First-principles data

compound; space group; case; theory; remark; result; observed
wurtzite AlAs; P63mc; on the lattice of GaAs; PBE+D4; -; "G_Hill 38.93 GPa; Hill Young's modulus EH 99.39 GPa; elastic constant C11 131.9 GPa; elastic constant C12 52.31 GPa; elastic constant C13 36.64 GPa"; unstrained AlAs (F-43m): shear modulus 44 GPa, Young's modulus 116 GPa
cubic gallium(III) phosphide; -; (001) plane strained biaxially by +2.4%; DFT (PBE); doubtful; static relative permittivity 13.5; unstrained GaP (zincblende, F-43m): static permittivity 11.1 (300 K)
RuFe3Sn4; R3; -; DFT (PBEsol); -; volume per atom 16.0 Å3/atom; -
SrAlGeH; P3m1; -; DFT (PBEsol); -; volume per atom 18.8 Å3/atom; -
Sc2Ge2S5; P-3m1; -; r2SCAN+rVV10; -; formation energy -1.30 eV atom⁻¹; -
TaSbO5; Cmmm; -; DFT (PBEsol); -; "G_Hill 56.28 GPa; Hill Young's modulus EH 148.6 GPa; Poisson's ratio νH in the Hill approximation 0.320; longitudinal sound speed in the polycrystalline material 6.584 km s⁻¹; polycrystalline transverse sound velocity 3.389 km s⁻¹"; -
Hf8Mo4CN3; P-3m1; -; WC; -; calculated E_gap 0.00 eV; -
ordered CdS0.5Se0.25Te0.25; Cm; (001) plane strained biaxially by -3%; Stillinger-Weber (force field); -; volume per atom 26.6 Å3/atom; -
ordered In0.75Al0.25Sb0.5As0.5; C2; -; DFT (PBEsol); -; volume per atom 29.8 Å3/atom; -
NbVO5; Cm; (001) plane strained biaxially by +1.6%; DFT (PBEsol); doubtful; longest Nb bond length in the first coordination shell 2.145 Å; -
Pb3SSeTe; P3m1; -; WC; doubtful: the gap is so narrow that the bands may be inverted; harmonic average of the effective mass of holes over crystal directions 0.100 m₀; -
Li3Au; Fm-3m; -; DFT (PBEsol); without LO-TO splitting; highest optical phonon frequency at Γ 376 1/cm; -
Na3As; P63/mmc; -; HSE06 hybrid DFT; -; calculated E_gap 0.76 eV; -
TiNi2Au; Fm-3m; -; DFT (PBE); without LO-TO splitting; highest optical phonon frequency at Γ 218 1/cm; -
CaTe (calcium telluride); P6_3/mmc; -; MACE-MPA-0 (machine-learned potential); -; volume per atom 40.2 Å3/atom; CaTe (Fm-3m): volume 31.93 Å³/atom (diffraction)
VSSe; -; sheet; PW91; -; calculated E_gap 0.00 eV; -
Sr2Ca2As2O; Imm2; -; DFT (PBEsol); -; electron effective mass m* 0.25 m₀; -
ordered Mg0.5Zn0.5O; Cm; 54% unlike-species pairs, Cm ordering; MACE-MPA-0+D3(BJ) (machine-learned potential); -; relative energy vs. Pmn21 ordering -0.132 meV/atom; -
Ge4TeSe3; R3m; -; DFT (PBEsol); -; volume per atom 23.1 Å3/atom; -
RuMo2Pd; P4/mmm; -; DFT (PBEsol); -; volume per atom 15.0 Å3/atom; -
rhombohedral barium titanium oxide; R3m; +1.6% (10-10) biaxial strain, out-of-plane dimension fixed; WC; -; electron effective mass m* 1.24 m₀; BaTiO3 (P4mm): electron mass 6.5 m_e (n-type)
Cd2ZnTe3; I-4m2; -; GLLB-SC; -; calculated E_gap 1.29 eV; -
MoSeS (molybdenum sulfide selenide); P-3m1; -; r2SCAN+D3(BJ); -; volume per atom 19.1 Å3/atom; -
Li6NBr3; Fm-3m; under 12 GPa; DFT (PBE); -; calculated E_gap 2.53 eV; -
ZnGa2S2Se2; Cmm2; -; DFT-LDA; -; "polycrystalline transverse sound velocity 2.605 km s⁻¹; Debye temperature from elastic constants 311.9 K"; -
Cs2LaTa2O8; P4/mmm; ε_[100] = -0.8%, uniaxial; DFT (PBE); doubtful: the average over energy may be far from the value at the Fermi level itself, and can even change the other way; D(E) averaged from about 0.4 eV below to about 0.4 eV above EF 0.379 states/eV per atom; -
AgIn; P4/mmm; relaxed from Cmmm; PET-OMat-S (machine-learned potential); -; volume per atom 21.0 Å3/atom; -
SnGe5N8; R-3m; -; DFT (PBE); -; calculated E_gap 1.03 eV; -
zinc-blende SiGe; F-43m; -; DFT-LDA; -; formation energy 0.02 eV atom⁻¹; -
Cs2ScTlCl6; Fm-3m; -0.8% biaxial strain in the (001) plane; DFT-LDA; -; calculated E_gap 2.99 eV; -
InGaAsSb; R3m; +1.2% biaxial strain in the (0001) plane; r2SCAN meta-GGA; -; calculated E_gap 0.00 eV; -
CuCo4AlSe8; F-43m; ε_[111] = -1.5%, uniaxial; MACE-MPA-0 (machine-learned potential); -; "E_strain 1.483 meV/atom; σ_uniaxial (tensile > 0) -1.701 GPa"; -